triclinic CaGe2O5, substitutional tungsten impurity at the calcium site (W_Ca), substituted fraction x = 1/4 by SCAN+rVV10 (remark: doubtful: it includes the strain energy of another functional's geometry) → substitutional energy 9.20 eV
WO2F2 (space group Cc), sheet, 1 layer by DFT-LDA → E_vac − E_VBM 9.04 eV
AgCu2Al2In2 (space group Amm2) by HSE12s → calculated VBM–CBM gap 0.00 eV
Ta2NbW3Mo6 (space group Immm), (001) face, t_film = 6.7 Å by HSE (remark: doubtful: it includes the strain energy of another functional's geometry) → surface formation energy 3.47 J/m2
ZrPd2Cu (space group Pmmn), substitutional titanium impurity at the zirconium site (Ti_Zr), substituted fraction x = 1/8 by HISS → near-Fermi-level density of states (DOS, window half-width ≈ 0.4 eV) 0.325 states/eV per atom
ordered MoS1.5Te0.5 (space group P-3m1), neutral tellurium-site vacancy (V_Te), periodic cell with 36 atoms by r2SCAN0 → calculated largest gap near EF 1.108 eV, calculated occupied-unoccupied gap 1.108 eV
Nb3B2 (space group P4/mbm) by HSE → near-Fermi-level density of states (DOS, window half-width ≈ 0.4 eV) 0.235 states/eV per atom
CaMnRuSi2 (space group I-4m2), (100) face, t_film = 6.0 Å by HSE (remark: doubtful) → electron spin polarization in an energy window around EF -5.99 %
InGa5TeSe5, neutral indium antisite on the gallium site (In_Ga) (site 1 of 5) in a sheet, 36-atom simulation cell, with respect to the elemental phases by DFT-LDA (remark: doubtful: it includes the strain energy of another functional's geometry) → defect formation enthalpy ΔHf 0.25 eV
RbLiZnO2 (space group C2/m), (110) surface, 12.7 Å film by HSE03 → E_vac − E_VBM 3.95 eV
MnS2 (manganese disulphide), neutral manganese-site vacancy (V_Mn) in a sheet, periodic cell with 36 atoms by HISS (remark: doubtful: this k-mesh is coarse for a metal) → work function φ 6.06 eV
MgSn4Se5 (space group C2/m), substitutional arsenic impurity at the selenium site (As_Se) (site 2 of 3), substituted fraction x = 1/15 by GGA-PBEsol → near-Fermi-level density of states (DOS, window half-width ≈ 0.4 eV) 0.228 states/eV per atom
Sc5BiTe4 (space group Immm), (010) face, t_film = 8.8 Å by DFT-LDA → work function φ 3.71 eV
SrAg2GeS4 (space group Pmn21), (110) surface, 10.6 Å film by HSE → calculated VBM–CBM gap 2.63 eV [experiment: bulk SrAg2GeS4 (tetragonal Ag2BaGeS4 type, I-42m): band gap = 1.73 eV (powder, diffuse reflectance)]
Ta2PdC (space group R-3m), neutral nitrogen interstitial (N_i), 28-atom simulation cell, with respect to the elemental phases by MS1 (remark: doubtful: it includes the strain energy of another functional's geometry) → defect formation enthalpy ΔHf 0.19 eV
Ra2GeO4 (space group I4/mmm), (001) face, t_film = 13.3 Å by r2SCAN-L (remark: doubtful: it includes the strain energy of another functional's geometry) → surface formation energy 0.27 J/m2
ScZrN (space group P3m1), substitutional carbon impurity at the nitrogen site (C_N), substituted fraction x = 1/9 by OFR2 → near-Fermi-level density of states (DOS, window half-width ≈ 0.4 eV) 0.742 states/eV per atom
NbSeTe (space group R3m), nanosheet, 2 layers thick by rVV10 (remark: doubtful) → work function φ 5.41 eV
Sc2BiSbTe6 (space group Cm), neutral Te vacancy (site 4 of 6), 30-atom cell, from the pure elements by r2SCAN+D3(BJ) → defect formation enthalpy ΔHf 2.82 eV
TaRh2 (space group Pnma) by GGA-PBEsol (remark: doubtful: it relaxed to a cell whose proportions differ from the given one's by over 8%) → near-Fermi-level density of states (DOS, window half-width ≈ 0.4 eV) 0.613 states/eV per atom
Na2TiTeO6 (space group R-3), (11-20) face, t_film = 8.1 Å by HISS → E_vac − E_VBM 8.49 eV
ordered Fr2KI0.5Cl2.5 (space group P-3m1) by HSE → mixing energy relative to Fr2KI3 and Fr2KCl3 in the P-3m1 structure 3.757 meV/atom
ordered CdSe0.2Te0.8 (space group I-4m2), substitutional bismuth impurity at the tellurium site (Bi_Te) (site 2 of 2), substituted fraction x = 1/12 by GGA-PBEsol (remark: doubtful: it relaxed to a cell whose proportions differ from the given one's by over 8%) → calculated largest gap near EF 0.266 eV, calculated occupied-unoccupied gap 0.000 eV [experiment: undoped CdSe0.2Te0.8 (alloy, F-43m): band gap = 1.43 eV (photoluminescence)]
Ag2Cd2Ga2TeSe5 (space group P1) by r²SCAN → cell volume per atom 27.2 Å³/atom
ZnGePAs (space group I2_12_12_1) by HSE → calculated VBM–CBM gap 1.68 eV
Co2Pt, (110)-oriented film, approximately 7 Å thick, {100} in cubic notation, with rhodium replacing the outermost cobalt by LDA (VWN) → calculated VBM–CBM gap 0.00 eV
Ag5Sn (space group C2/m) by r2SCAN+SOC (remark: doubtful: it includes the strain energy of another functional's geometry) → ΔEf 0.02 eV per atom
YFeF6 (space group C2/m), nanosheet, 1 layer thick by rVV10 → E_vac − E_VBM 8.25 eV
Pd2CuAl (space group I4/mmm), (100) face, t_film = 12.0 Å by HSE (remark: doubtful) → near-Fermi-level density of states (DOS, window half-width ≈ 0.2 eV) 0.237 states/eV per atom
Ruddlesden-Popper SrSm2Al2O7 by vdW-DF2 → ΔEf -3.44 eV per atom
Ag3O4 (trisilver tetroxide), (010)-oriented film, approximately 9 Å thick, with N on the outermost O sites by GGA-PBEsol → near-Fermi-level density of states (DOS, window half-width ≈ 0.2 eV) 0.415 states/eV per atom
Mg2ZnS2Se (space group Cmc2_1), (100) face, t_film = 17.9 Å by DFT-LDA → EA 3.58 eV